Experimentally, GeO2 (P42/mnm) has a band gap of 4.68 eV (rutile, 10 K, optical absorption). When rutile germanium dioxide (space group P4_2/mnm) (started as rutile) is calculated with PBE0, the theoretical band gap is 3.52 eV.
When Ba10InAl10Bi (space group Pmm2) is calculated with r²SCAN+SOC (remark: doubtful: it includes the strain energy of another functional's geometry), the formation energy is -0.44 eV/atom.
In the lab, unstrained MgTe (P63mc) shows a volume of 33.00 Å³/atom (diffraction). When wurtzite magnesium telluride (space group P6_3mc) (+1.6% uniaxial strain along [0001]) is calculated with MACE-MPA-0 (machine-learned potential), the volume is 34.7 Å³/atom.
We ran PET-OMAD-S (machine-learned potential) on HfTi3N2 (space group Pmn2_1) (-1.2% biaxial strain in the (001) plane) and found that its energy relative to the unstrained cell is 4.686 meV/atom and its mean in-plane stress, positive in tension is -2.786 GPa.
Measurements on Ti (P63/mmc) find a plasma energy of 2.52 eV (Drude fit by eye to infrared optical constants). We ran PBEsol on alpha-titanium (space group P6_3/mmc) and found that its density of states within about 0.2 eV of the Fermi level is 1.068 states/eV per atom, its mean Fermi velocity is 2.517 10⁵ m/s, its Drude plasma energy (mean over directions) is 3.947 eV, its Drude plasma energy (in the basal plane) is 3.911 eV, its Drude plasma energy (along c) is 4.016 eV and its resistivity times mean free path, ρλ (mean over directions) is 11.38 10⁻¹⁶ Ω m².
We ran PBEsol on Cd2ZnS3 (space group Imm2) and found that its volume is 22.8 Å³/atom.
We ran PBEsol on Cs2CuScBr6 (space group P4/mmm) and found that its density is 4.656 g/cm³, its mean distance to the nearest neighbour is 2.806 Å, its lattice constant a is 5.249 Å, its lattice constant c is 11.05 Å and its mean distance from the Sc site to its 6 nearest neighbours is 2.614 Å.
We ran PBEsol on Sn4S5SeTe2 (space group Cm) (+4.5% biaxial strain in the (010) plane) and found that its lattice constant a is 13.82 Å, its lattice constant b is 7.181 Å, its lattice constant c is 8.171 Å, its density is 4.874 g/cm³, its mean distance to the nearest neighbour is 2.648 Å and its shortest distance from Se to its first shell of neighbours is 2.682 Å.
Experiment gives BaTiO3 (P4mm) a band gap of 3.3 eV (tetragonal). When tetragonal perovskite barium titanate is calculated with GW (G0W0 from PBE), the theoretical band gap is 3.30 eV.
When In2BrI (space group Cm) (+2% biaxial strain in the (001) plane, other dimensions held) is calculated with LDA, the mean electron effective mass is 0.19 m_e.
We ran PBE on La2FeAlO6 (space group P4/mmm) and found that its density of states within about 0.2 eV of the Fermi level is 0.268 states/eV per atom and its spin polarisation near the Fermi level is -55.50 %.
Experimentally, WN (P-6m2) has a bulk modulus of 342 GPa (powder, hydrostatic volume compression). When WC-type tungsten mononitride is calculated with PET-OMat-S (machine-learned potential), the bulk modulus is 374 GPa.